Simulation summary

ordered Hf0.5Ti0.5O2 in No. 113
functional: DFT (r2SCAN)
volume: 11.5 Å³ per atom

Pd7Sn in No. 225
functional: DFT (r2SCAN)
volume: 15.5 Å³ per atom

Pb2Bi2Po2S3 in P-3m1
functional: r2SCAN+rVV10
volume: 30.0 Å³ per atom

MgCd2S3 in No. 36
functional: DFT (r2SCAN)
volume: 24.4 Å³ per atom

lithium scandium tetrafluoride in No. 60
functional: DFT (r2SCAN)
volume: 11.1 Å³ per atom

barium digermanide in No. 62
functional: DFT (r2SCAN)
volume: 31.3 Å³ per atom
experiment: BaGe2 (I41/amd): volume 27.93 Å³/atom (diffraction)

Zr4MnCu in No. 97
functional: DFT (r2SCAN)
volume: 19.6 Å³ per atom

A15 Mo3Sn in Pm-3n
functional: OFR2
volume: 16.3 Å³ per atom

Mn2V3O8 in No. 29
functional: r2SCAN+U
volume: 11.1 Å³ per atom

Li2HgCl4 in I-42m
functional: r2SCAN+rVV10
volume: 23.7 Å³ per atom

BaSrO2 in R-3m
functional: r2SCAN+rVV10
volume: 18.9 Å³ per atom

AgCd2GaSe4 in No. 121
functional: r2SCAN+rVV10
volume: 26.4 Å³ per atom